According to PBEsol, trigonal CrZrAs$_{2}$ (P$\bar{3}$m1) has an atomic volume of 17.8 Å^3/atom.
According to PET-MAD-S 1.6 (machine-learned potential), rhombohedral K$_{2}$RbYI$_{6}$ (R3) has an atomic volume of 49.3 Å^3/atom.
At the PBEsol level, tetragonal SrAuZnGa$_{2}$ (I$\bar{4}$m2) shows an atomic volume of 20.3 Å^3/atom.
At the PET-MAD-S 1.6 (machine-learned potential) level, trigonal InSn$_{2}$Te$_{3}$ (P$\bar{3}$m1) shows an atomic volume of 31.8 Å^3/atom.
According to mBEEF, InGaAl2Sb3As (Cm) has an atomic volume of 28.9 Å^3/atom.
According to GAM, rhombohedral PbHg$_{4}$Se$_{2}$Te$_{3}$ (R3m) has an atomic volume of 38.9 Å^3/atom.
At the rVV10 level, hexagonal Sb$_{2}$Te (P$\bar{3}$m1) ((10$\bar{1}$0) plane strained biaxially by +1.5%) shows an atomic volume of 34.2 Å^3/atom.
At the r²SCAN level, rhombohedral NaAgF$_{6}$ (R$\bar{3}$m) (1.5 GPa) shows an atomic volume of 12.6 Å^3/atom.
At the r2SCAN+D3(BJ)-ATM level, trigonal Mg$_{3}$Cd$_{2}$ZnTe$_{6}$ (P3m1) shows an atomic volume of 32.9 Å^3/atom.
According to PET-OMAD-S (machine-learned potential), tetragonal Ta$_{2}$V$_{5}$ (I4/mmm) has an atomic volume of 14.3 Å^3/atom.
According to BEEF-vdW, CaCuGeH (P4/nmm) has an atomic volume of 16.4 Å^3/atom.
At the r2SCAN+SOC level, monoclinic Cd$_{2}$Sn$_{2}$As$_{2}$BiSb (C2) (2 GPa) shows an atomic volume of 30.9 Å^3/atom.
According to r²SCAN, orthorhombic BaPtInSn$_{2}$ (Imm2) has an atomic volume of 27.1 Å^3/atom.
According to r2SCAN+rVV10, monoclinic Mg$_{2}$Ge$_{2}$PBi$_{3}$ (C2) has an atomic volume of 30.3 Å^3/atom.
At the PBEsol level, orthorhombic MgTa$_{2}$O$_{6}$ (Imm2) shows an atomic volume of 12.1 Å^3/atom. As measured, MgTa2O6 (P42/mnm) has a volume of 11.38 Å³/atom (diffraction).
According to LDA, tetragonal KO$_{4}$Cl (I$\bar{4}$2m) has an atomic volume of 15.3 Å^3/atom. Measurements on KO4Cl (Pnma) find a volume of 14.80 Å³/atom (120 K, diffraction).